| formula | space group | case | theory | remark | result | expt. |
|---|---|---|---|---|---|---|
| Cr3N | P6_322 | - | HSE06 | without LO-TO splitting | highest zone-center phonon 674 cm-1 | - |
| NaAgC2 | P4/mmm | - | r2SCAN | - | static dielectric constant 5.7 | - |
| Ca3NBi | P6_3/mmc | - | OFR2 | - | formation energy -1.10 eV/atom | - |
| MgCu2SnTe4 | P-42m | - | MS-PBEl | - | density of states within about 0.2 eV of the Fermi level 0.135 states/eV per atom | - |
| Ti3Zn2Ge | P4/mmm | - | LDA (VWN) | - | calculated band gap 0.00 eV | - |
| zinc-blende boron phosphide | - | +2% axial strain in the [110] direction | HSE06 | - | calculated smallest direct gap 4.122 eV; energy relative to the unstrained cell 5.569 meV/atom; uniaxial stress, positive in tension 7.710 GPa | BP (F-43m): smallest direct gap = 4.25 eV (film, photo- and electroreflectance) |
| ZnGa2ZrN4 | I-4 | - | PBEsol | - | bulk modulus 169 GPa | - |
| MgZn5S4Se2 | P3m1 | -1% (0001) biaxial strain | MACE-MPA-0 (machine-learned potential) | - | volume 21.6 Å³/atom | - |
| scandium iodide | R-3 | +3% (0001) biaxial strain | r²SCAN+D3(BJ) | without LO-TO splitting | highest zone-center phonon 245 cm-1 | - |
| V5Cu | Cmmm | - | SG4 | - | volume 12.8 Å³/atom | - |
| CsRbN3I | P42_12 | - | r²SCAN+D3(BJ) | doubtful | hole mass (harmonic mean over directions) 4.035 m_e | - |
| In2Ga2SbAs3 | P3m1 | - | HSE06 | - | volume 27.2 Å³/atom | - |
| Mo4InGeC2 | P-6m2 | - | HSE06 | - | calculated band gap 0.00 eV | - |
| BaPdZnIn | R3m | - | HSE06 | - | lowest optical phonon at the zone centre (negative if imaginary) 56.90 cm⁻¹ | - |
| Zn4Al | C2/m | - | PBEsol | - | bulk modulus 83 GPa | - |
| LaBi2O4Br | P4/mmm | -0.8% axial strain in the [100] direction | PBEsol | - | lowest optical phonon at the zone centre (negative if imaginary) 52.88 cm⁻¹; mean electronic relative permittivity 6.194; long-wavelength refractive index (mean over directions) 2.489 | - |